Computed values

Within mBEEF, dinickel germanide in P6_3/mmc, #194 is found to have a density of electronic states g(E) within roughly 0.4 eV on either side of the Fermi level of 0.559 states/eV per atom. The (11-20) surface plane of Fe2Co2Ni in R3m, #160 (6.2 Å film) was studied in GGA-PBEsol, where its density of electronic states g(E) within roughly 0.2 eV on either side of the Fermi level equals 1.204 states/eV per atom, its spin polarization around the Fermi energy equals -66.06 % and its largest local spin magnetic moment μ_spin equals 2.940 μ_B. Within HSE, Ga-site Ta (Ta_Ga) in chalcopyrite copper gallium disulfide (1 in 8) is found to have a computed maximum gap around the Fermi energy of 0.794 eV, a computed energy gap between occupied and unoccupied states of 0.750 eV, a total magnetization of the cell of 2 μ_B and a largest local spin magnetic moment μ_spin of 1.247 μ_B. Experimentally, undoped CuGaS2 (chalcopyrite, I-42d) has a band gap of 2.43 eV (300 K). Within rev-vdW-DF2, neutral antisite Te on the Se sublattice (Te_Se) in ZrTaSeTe3 in P3m1, #156 (24-atom cell) is found to have a density of electronic states g(E) within roughly 0.4 eV on either side of the Fermi level of 0.444 states/eV per atom. A neutral missing Pt atom (V_Pt) (site 6 of 7) in Pt13Ni3 in Amm2, #38 (32-atom cell) was studied in HSE (remark: doubtful: the run may have ended in a false, metastable or unconverged electronic or spin state), where its density of electronic states g(E) within roughly 0.4 eV on either side of the Fermi level equals 0.561 states/eV per atom, its spin polarization around the Fermi energy equals -19.78 %, its total magnetization of the cell equals 16.6 μ_B and its largest local spin magnetic moment μ_spin equals 1.457 μ_B. Within GGA-PBEsol, zirconium oxide in Pbcn, #60 is found to have an elastic-constant Debye temperature T_D of 428.2 K. Neutral antisite La on the Al sublattice (La_Al) (6-fold site) in LaY2Cu2Al7 in C2/m, #12 (36-atom cell) was studied in r²SCAN, where its mean radial displacement of the defect's first coordination shell (positive outward) equals 0.164 Å and its maximum atomic displacement in the host lattice equals 0.166 Å. ErSeO3Cl in Pnma was studied in GGA-PBEsol, where its largest local spin magnetic moment μ_spin equals 2.865 μ_B. Within HSE, Al-site Au (Au_Al) in magnesium aluminum oxide in I4_1/amd, #141 (1 in 8) is found to have a computed maximum gap around the Fermi energy of 2.558 eV and a computed energy gap between occupied and unoccupied states of 2.558 eV. Within r2SCAN+rVV10, S-site O (O_S) in ordered Cs1.5Rb0.5S in P-4m2, #115 (1 in 16) is found to have a substitution energy E_sub of 0.82 eV. Sb-site Bi (Bi_Sb) (site 2 of 2) in ordered GaAs0.75Sb0.25 in Cm, #8 (1 in 6) was studied in GGA-PBEsol, where its computed energy gap between occupied and unoccupied states equals 0.000 eV. Within SevenNet-0 (machine-learned potential), WC-type niobium mononitride is found to have a bulk modulus of 316 GPa. When NbN (hexagonal epsilon, P63/mmc) is measured, the bulk modulus is 373 GPa (ceramic, 300 K, ultrasonic measurements).